Calculated properties

Crystal; Symmetry; Case; Method; Remark; Result; experiment
intermetallic Mg3Sc2Os; No. 123; -; vdW-DF3-opt1; -; mean density of states in a window of roughly ±0.2 eV centred on EF 0.426 states/eV per atom; -
Rb2SiH6; No. 225; constrained to the Cs2SiH6 lattice; LDA; -; lowest zone-center optical phonon frequency (negative if imaginary) 73.56 cm⁻¹; -
AgGa3As2Te2; P-4m2; -; SCAN+rVV10; -; E_f -0.27 eV per atom; -
alpha-zirconium monosilicide; -; -; r²SCAN; -; mean atomic volume 17.7 A^3/atom; volume 17.41 Å³/atom (diffraction)
SrVNO2; No. 46; -; PBEsol; doubtful; "mean electronic dielectric constant ε∞ 7.407; mean long-wavelength refractive index 2.722"; -
titanium manganese telluride (TiMnTe4); No. 164; -; LDA; -; bulk elastic modulus 41 GPa; -
Sr4BiTe2Br; No. 139; -; r2SCAN+D4; -; static dielectric constant ε0 11.8; -
In2Al2P3Sb; No. 160; (11-20) plane strained biaxially by -1%; PBEsol; -; lowest zone-center optical phonon frequency (negative if imaginary) 38.97 cm⁻¹; -
ζ-Ti4N3; -; -; PET-MAD-S 1.6 (machine-learned potential); without LO-TO splitting; top zone-centre optical mode 570 cm⁻¹; -
HfZrRu2Sb2; P-4m2; -; r²SCAN; -; mean atomic volume 20.8 A^3/atom; -
InGaSSe; No. 160; (0001) plane strained biaxially by -3%; vdW-DF3-opt1; -; "elastic strain energy 15.49 meV atom⁻¹; mean biaxial stress (tension positive) -3.360 GPa"; -
Sn2GeSSe5; No. 156; sheared by +1.8% between the [11-20] and [1-100] axes; r2SCAN+D3(BJ); -; "⟨dNN⟩ 2.621 Å; shortest Sn nearest-neighbour distance 2.673 Å; longest Sn bond length in the first coordination shell 2.694 Å"; -
hafnium molybdenum silicide (Hf2MoSi6); No. 21; -; PBEsol; -; bulk elastic modulus 167 GPa; -
In3AlN3Sb; Cm; -; HSE06; -; E_f 0.02 eV per atom; -
intermetallic TaNi2; No. 227; -; WC; -; mean density of states in a window of roughly ±0.2 eV centred on EF 1.421 states/eV per atom; -
yttrium gold oxide (YAuO2); No. 166; -; LDA; -; "hole effective mass mh* harmonically averaged over directions 0.485 m₀; Voigt–Reuss–Hill shear modulus 29.04 GPa; modulus of elasticity (Hill average) 81.39 GPa; C11 189.8 GPa; C12 75.98 GPa"; -